Crystal & Space group & expt. & Functional & Volume [Å³/atom] \\
\hline
PuTe & #221 & PuTe (Fm-3m): volume = 29.09 Å³/atom (diffraction) & r2SCAN+rVV10 & 27.6 \\
Sr2P4O12·6H2O & #2 & volume = 10.60 Å³/atom (diffraction) & r²SCAN & 10.5 \\
YPd2Ga & P63/mmc & - & r²SCAN & 18.6 \\
ZnPd5Sc2 & #55 & - & r²SCAN & 15.5 \\
CsMnGa2(PO4)3·2H2O & C2/c & volume = 11.82 Å³/atom (296 K, diffraction) & r2SCAN+U & 11.8 \\
Tb2NpN4 & Pbam & - & r²SCAN & 14.1 \\
AgErFr2Br6 & #225 & - & r2SCAN+rVV10 & 34.6 \\
CrMn2Tl3Te6 & #12 & - & r2SCAN+rVV10 & 28.2 \\
AgCuRhO4 & Imma & - & r²SCAN & 11.9 \\
ZnSbF5 & #14 & - & r²SCAN & 13.9 \\
C10H14O2 & P21/c & - & r2SCAN+rVV10 & 8.3 \\
olivine-type EuNaGeO4 & - & - & r²SCAN & 14.3 \\
NdRbGeS4 & #11 & - & r2SCAN+rVV10 & 26.5 \\
PuClF2 & Cmcm & - & r2SCAN+U & 17.6 \\
CaP3 & #12 & - & r²SCAN & 20.3 \\
RaLi3As2 & #12 & - & r²SCAN & 22.4 \\